GGA-PBEsol gives a 2D sheet of Ba2ZrSnP2Cl2 (remark: doubtful) a CBM depth below vacuum of 3.21 eV. GGA-PBEsol predicts that the neutral point defect v_{Ga} in ordered Ga0.25Al0.75N in P-42m (-3% biaxial (001) strain, 32-atom supercell, elemental reference states) has a formation energy E_f of 7.61 eV. GGA-PBEsol gives Mn2V2O7 in C2/m a magnetization M of 0.91 μB per atom. GGA-PBEsol predicts that Sb3N5(001) in Cmcm (15.6 Å thin film) has a mean nearest-neighbour (NN) spacing of 2.042 Å, a film thickness t from the outermost nuclear positions of 13.84 Å and a minimum distance between any two atoms of 1.933 Å. LDA gives BaSnGe2(001) in Cmcm (7.8 Å thin film) a surface energy σ of 0.69 J/m². HSE gives the neutral point defect Cd_{Sn} in CdZnSnO4 in Imma (28-atom host supercell) a calculated maximum gap around the Fermi energy of 1.228 eV, a calculated highest occupied to lowest unoccupied eigenvalue gap of 0.000 eV, a net μ_spin per cell of 2 μ_B and a maximum local spin moment of 0.409 μ_B. LDA predicts that a 2D sheet of ordered GaTe0.5Se0.5 in Cm (1 ML) (remark: doubtful: it includes the strain energy of another functional's geometry) has a heat of formation of -0.37 eV atom⁻¹. GGA-PBEsol predicts that Hg2STe in Pmn21 has a max. Γ phonon freq. (computed cell) of 260.7 cm⁻¹. PBE+D3(BJ) predicts that a 2D sheet of YBr3 in C2/m (2L) (remark: doubtful) has an electron band mass of 1.06 m0. LDA gives NiCuSb2 in P-3m1 an electronic density of states near the Fermi level (within about 0.2 eV) of 0.383 states/eV per atom and a mean magnitude of the group velocity on the Fermi surface of 7.344 10⁵ m/s. GGA-PBEsol gives a (110) film of MgTaN2 (about 9 Å thick ({100} on the underlying cubic axes), with Cd for the outermost Mg) an electronic density of states near the Fermi level (within about 0.2 eV) of 0.284 states/eV per atom. GGA-PBE predicts that Ni3Sn4 in C2/m has a heat of formation of -0.23 eV atom⁻¹. In experiments on Ni3Sn4 (C2/m), the formation enthalpy is -168 kJ/mol, or -0.2487 eV/atom (solution calorimetry in liquid tin). rev-vdW-DF2 predicts that a 2D sheet of ordered Sn0.5Ge0.5Sb2Te4 in P2/m (2L) has a mean nearest-neighbour (NN) spacing of 3.023 Å, a distance between the outermost atomic planes of 24.79 Å and an average interlayer spacing of 13.77 Å. WC gives the (100) surface of Ga2Ta3 in P4/mbm (13.7 Å film) (remark: doubtful: it includes the strain energy of another functional's geometry) a surface energy σ of 2.92 J/m². GGA-PBEsol gives WN(10-10) in P6_3mc (10.0 Å thin film) a mean nearest-neighbour (NN) spacing of 1.982 Å, a film thickness t from the outermost nuclear positions of 8.692 Å and a minimum distance between any two atoms of 1.949 Å. GGA-PBE predicts that ordered Cs0.5Rb0.5LuSe2(010) in C2/m (4.2 Å thin film) has a mean nearest-neighbour (NN) spacing of 2.929 Å, a film thickness t from the outermost nuclear positions of 3.137 Å and a minimum distance between any two atoms of 2.688 Å. GGA-PBEsol gives the point defect Si_{Bi} (4-fold site) in a sheet of Bi2OS2 (1 out of 8) (remark: doubtful) a vacuum work function of 3.49 eV. SevenNet-0+D3(BJ) (machine-learned potential) gives the neutral point defect v_{O} (3-fold site) in ordered Sn0.5Si0.5O2 in Cmmm (24-atom simulation cell, with respect to the elemental phases) a formation energy E_f of 4.51 eV. optB88-vdW predicts that TlSe-type InTlTe2 (remark: doubtful: the cell's symmetry or starting geometry may have kept it from a lower structure) has an electronic density of states near the Fermi level (within about 0.2 eV) of 0.332 states/eV per atom. SCAN gives InAlSe3 in R32 (remark: doubtful: it includes the strain energy of another functional's geometry) a heat of formation of -0.71 eV atom⁻¹. LDA gives GaNbO4(100) in C2/m (6.0 Å thin film) (remark: doubtful: it includes the strain energy of another functional's geometry) a surface energy σ of 0.79 J/m². GGA-PBE gives a 2D sheet of ordered Na0.5Li0.5NbBr6 in Pc (2L) a harmonic mean of the directional hole effective masses of 1.776 m0. LDA predicts that the (100) surface of GaAlN2 in Pmn21 (4.8 Å film) has a calculated bandgap energy of 1.52 eV. GGA-PBE gives N substituting for S in zinc-blende ZnS in F-43m (12.5% N) a calculated maximum gap around the Fermi energy of 1.661 eV and a calculated highest occupied to lowest unoccupied eigenvalue gap of 0.000 eV. As measured, undoped ZnS (β, F-43m) has a band gap of 3.54 eV (300 K). r²SCAN gives ordered Sn0.25Ge0.75Se0.5Te0.5 in Cm (remark: doubtful: it includes the strain energy of another functional's geometry) a heat of formation of -0.13 eV atom⁻¹. LDA predicts that the (0001) surface of hexagonal Na3Bi in P63/mmc (19.2 Å film) has a surface energy σ of 0.30 J/m². rVV10 gives a 2D sheet of SnSb2Te4 in R-3m (2L) a mean nearest-neighbour (NN) spacing of 3.104 Å, a distance between the outermost atomic planes of 25.25 Å and an average interlayer spacing of 14.02 Å. SCAN predicts that the (11-20) surface of Sn2STe in R-3m (4.3 Å film) has a CBM depth below vacuum of 3.62 eV. GGA-PBE gives the (110) surface of Ag in Fm-3m (17.6 Å film) a vacuum work function of 4.19 eV. Experiment gives the (110) surface of Ag (Fm-3m) a work function of 4.5 eV (single crystal, (110) face). GGA-PBE predicts that TaVSe8 in P422 has a ρ of 6.383 g/cm^3, a mean nearest-neighbour (NN) spacing of 2.593 Å, an a-axis lattice constant of 5.921 Å, a unit cell dimension c of 6.408 Å and an average distance between Se and its 5 nearest neighbours of 2.765 Å. HSEsol gives brannerite CdV2O6(010) (7.1 Å thin film) a calculated bandgap energy of 3.60 eV. optB88-vdW predicts that a 2D sheet of HfSSe in P2_1/m (1 ML) has an IP of 6.14 eV.